Calculated properties

Formula & Symmetry & Method & Computed minimum direct band gap [eV] & lab value \\
\hline
C2H6ClCuN7 & P21/c & hybrid DFT (HSE06) & 2.74 & - \\
cubic V4GaS8 & - & hybrid DFT (HSE06) & 0.96 & band gap 0.26 eV (cubic lacunar spinel, single crystal, 300 K, infrared reflectivity) \\